DFT results

Compound, Space group, Case, Method, Remark, Result, experimental value
ScTeI, Pmmn, "sheet, layer count 3", HISS, -, calculated Eg (direct) 1.841 eV; mh* (harmonic average over directions) 0.270 mₑ, -
HfMnIr2Co2Al2, P-4m2, "In(Al) center (8-fold site), 1 out of 8", r2SCAN meta-GGA, -, ΔE_sub 1.83 eV, -
ZrSnS4, Imma, -, optB88-vdW, -, atomic volume 24.1 Å^3/atom, -
aluminum, I4/mmm, "In(Al) center, 1 out of 36", TPSS, doubtful: it includes the strain energy of another functional's geometry, ΔE_sub 0.76 eV, -
(100)-oriented TaNb2Al9 surface, C2/m, 8.5 Å thick film, optB88-vdW, doubtful: it includes the strain energy of another functional's geometry, surface energy 2.30 J/m2, -
(11-20)-oriented strontium titanate surface, R-3, 8.0 Å thick film, r2SCAN+D3(BJ)-ATM+SOC, -, E_vac − E_CBM 2.03 eV, "SrTiO3 (perovskite, Pm-3m): electron affinity 4.1 eV (single crystal)"
(110)-oriented cesium hexachloroselenate surface, Fm-3m, 7.3 Å thick film, r2SCAN meta-GGA, -, surface energy 0.12 J/m2, -
SrCaNCl, R3m, "(11-20) surface, 7.5 Å film", HISS, doubtful: it includes the strain energy of another functional's geometry, surface energy 0.87 J/m2, -
BaAgBi, P4/nmm, -, HISS+SOC, doubtful: the gap is so narrow that the bands may be crossed or inverted, calculated Eg (direct) 0.065 eV, -
(11-20)-oriented MgAs2O6 surface, P-31m, 7.2 Å thick film, DFT (PBEsol), -, surface energy 1.35 J/m2, -
SnSTe, Imma, "(110) surface, 11.1 Å film", HSE06 hybrid DFT, -, E_vac − E_CBM 5.29 eV, -
(100)-oriented Ca2Ni2Zn surface, Immm, 6.1 Å thick film, r2SCAN meta-GGA, doubtful, density of states N(E) averaged over approximately EF ± 0.2 eV 0.507 states/eV per atom, -
CoAsO4, C2/m, "sheet, layer count 2", r2SCAN meta-GGA, -, E_vac − E_VBM 7.79 eV, -
(100)-oriented MgZn2Te3 surface, I-4m2, 4.4 Å thick film, HSE06 hybrid DFT, -, E_vac − E_VBM 6.08 eV, -
Cs2LaAgI6, P-3m1, -, r2SCAN meta-GGA, -, electron band mass 0.71 mₑ, -
(110)-oriented TiNi2Al surface, Fm-3m, 4.1 Å thick film, r2SCAN meta-GGA, -, average nearest-neighbour interatomic distance 2.393 angstrom; film thickness (nucleus to nucleus) 2.131 angstrom; shortest interatomic contact 2.375 angstrom, -
Si2GeSn, P3m1, "neutral Sn-on-Ge antisite (next to 1 Si and 3 Sn), 36-atom cell, from the pure elements", MACE-MPA-0 (machine-learned potential), -, formation enthalpy 0.44 eV, -
CdCl2-type magnesium chloride, -, "sheet, layer count 4", rev-vdW-DF2, -, E_vac − E_CBM 2.68 eV, -
diamond-cubic germanium, -, "Li(Ge) center, 1.85% Li doping", DFT (PBEsol), -, density of states N(E) averaged over approximately EF ± 0.4 eV 0.131 states/eV per atom, -
(111)-oriented Ni2As surface, Fm-3m, 9.3 Å thick film, BLYP, -, electron work function 4.43 eV, -
cadmium germanium phosphide chalcopyrite, -, "Zn(Ge) center, 1 out of 8", HSE06 hybrid DFT, -, calculated widest gap in the density of states around EF 1.633 eV; calculated E_gap (HOMO-LUMO) 0.000 eV, undoped CdGeP2 (I-42d): band gap 1.8 eV (0 K)
PtV2S6, C2/m, "sheet, 1-layer slab", r2SCAN+D3(BJ), -, density of states N(E) averaged over approximately EF ± 0.2 eV 0.182 states/eV per atom, -
(11-20)-oriented Co3Zn surface, R-3m, 7.5 Å thick film, r2SCAN meta-GGA, -, density of states N(E) averaged over approximately EF ± 0.2 eV 0.647 states/eV per atom; spin polarization near the Fermi level -49.72 %; largest on-site spin moment 2.053 μB, -
HgZn6S5Se2, R3m, "neutral Se(S) center (site 2 of 5), 42 atoms per supercell, pure elements as reference", DFT (PBEsol), -, formation enthalpy 0.31 eV, -
RbK5As2, P3m1, -, mBEEF, doubtful: it includes the strain energy of another functional's geometry, ΔEf -0.40 eV atom⁻¹, -
Fe2Co2Ge, -, "(0001) film, thickness t ≈ 12 Å (ordered-cell indices)", DFT-LDA, -, total magnetic moment per atom 1.45 μB/atom, -
(110)-oriented Cs2LuAgF6 surface, Fm-3m, 6.4 Å thick film, r2SCAN meta-GGA, -, E_vac − E_CBM 2.91 eV, -
(110)-oriented Fe2PtPdNi2 surface, P4/mmm, 5.6 Å thick film, r2SCAN meta-GGA, doubtful, spin polarization near the Fermi level -69.67 %, -
ZrFe2Si, Fm-3m, "neutral V(Zr) center, 32-atom supercell", DFT (PBEsol), "doubtful: the moment doesn't fit the electron count, so bands are partly filled on this k-mesh", net magnetic moment of the simulation cell (spin only) 3.574 μB; largest on-site spin moment 0.592 μB, -
Ba2EuCu6Al3, C2/m, -, DFT (PBEsol), doubtful, density of states N(E) averaged over approximately EF ± 0.4 eV 1.026 states/eV per atom, -
AlGa3P2As2, P-1, -, DFT-LDA, doubtful: it includes the strain energy of another functional's geometry, ΔEf -0.22 eV atom⁻¹, -
Ba8Pt2Pd3, C2/m, -, r2SCAN meta-GGA, -, density of states N(E) averaged over approximately EF ± 0.4 eV 0.519 states/eV per atom, -